DFT results

- NaCoV2O6 in #12: PBE+U volume 12.7 Å³/atom
- PbSi4C5 in #160: PBE lattice constant a 3.213 Å, lattice constant c 40.01 Å, density 5.287 g/cm³, mean distance to the nearest neighbour 1.915 Å, shortest distance from Si to its first shell of neighbours 1.842 Å, longest distance from Si to its first shell of neighbours 1.955 Å
- BaSnS3 in #194: HSE06+D3(BJ) calculated smallest direct gap 1.415 eV
- Li2Ga in P-62m: PET-OMat-S (machine-learned potential) volume 16.1 Å³/atom; vs experiment: Li2Ga (Cmcm): volume 15.83 Å³/atom (diffraction)
- PtIn4 in #229: PBEsol density 8.778 g/cm³, mean distance to the nearest neighbour 2.719 Å, lattice constant a 6.279 Å, mean distance from the In site to its 2 nearest neighbours 2.719 Å
- PtNi5Ge2Si4 in #6, (010) biaxial strain, ε = +3%: MACE-MPA-0 (machine-learned potential) energy relative to the unstrained cell 12.73 meV/atom, mean in-plane stress, positive in tension 4.941 GPa
- ScGe2SbTe5 in P3m1, +0.8% uniaxial strain along [1-100]: LDA volume 28.1 Å³/atom
- theta-TaN in P-6m2: WC+SOC density of states at the Fermi level 0.023 states/eV per atom
- La2LuAl3O9 in #65: HSE06@PBE calculated band gap 5.04 eV
- tetrataenite (NiFe), initially P4/mmm: PBE density of states within about 0.2 eV of the Fermi level 0.608 states/eV per atom, mean Fermi velocity 4.807 10⁵ m/s, spin polarisation near the Fermi level -38.00 %, largest spin moment on one atom 2.600 μB; vs experiment: NiFe (alloy, Fm-3m): ordered moment 2.6 μB (for Fe, neutron diffuse scattering)
- NbW3S3Se5 in #6, (001) biaxial strain, ε = +2.4%: r2SCAN+rVV10 calculated band gap 0.00 eV
- Mg4Zn3O7 in R3m, +0.5% biaxial strain in the (0001) plane: PBE calculated band gap 2.32 eV
- rhenium ditelluride (ReTe2) in #205: LAK (remark: doubtful: it includes the strain energy of another functional's geometry) energy relative to the trigonal prismatic (2H) structure -4.12 meV/atom
- Hf2CN in #59: PET-MAD-S 1.6 (machine-learned potential) volume 12.1 Å³/atom
- hexagonal Mg2Ni in P6222, -0.5% biaxial strain in the (11-20) plane: MACE-MPA-0 (machine-learned potential) energy relative to the unstrained cell 0.327 meV/atom, mean in-plane stress, positive in tension -0.606 GPa
- zirconium disulfide (ZrS2), atomically thin sheet, biaxial in-plane strain ε = -0.75%: LDA lowest optical phonon at the zone centre (negative if imaginary) 161.8 cm⁻¹
- ZrPb2O in #65, fixed ZrSn2O cell: LAK density of states within about 0.2 eV of the Fermi level 0.353 states/eV per atom
- ordered Mg0.2Zn0.8S0.8Se0.2 in #160, (10-10) biaxial strain, ε = +1.5%: PBEsol mean electron effective mass 0.16 m_e
- Hf2ZrS6 in #164: LDA mean electron effective mass 0.56 m_e
- LiI in Fm-3m, at 4 GPa: PBE calculated smallest direct gap 4.896 eV; vs experiment: LiI (NaCl structure, Fm-3m) at ambient pressure: band gap 6.1 eV
- CoIrNi2CuAl5 in #6: revTPSS density of states within about 0.2 eV of the Fermi level 0.348 states/eV per atom, spin polarisation near the Fermi level 2.49 %, largest spin moment on one atom 0.404 μB
- silver bismuth selenide (AgBiSe2) in #141: PBEsol formation energy -0.21 eV/atom; vs experiment: AgBiSe2 (P-3m1): formation enthalpy -94.1 kJ/mol (298 K, EMF)
- Ca2TiSnO6 in #123: r2SCAN (remark: doubtful) mean electron effective mass 0.69 m_e
- WSSe, atomically thin sheet, biaxial in-plane strain ε = +1.6%: PBEsol hole mass (harmonic mean over directions) 2.184 m_e, energy relative to the unstrained cell 7.614 meV/atom, mean in-plane stress, positive in tension 2.476 N/m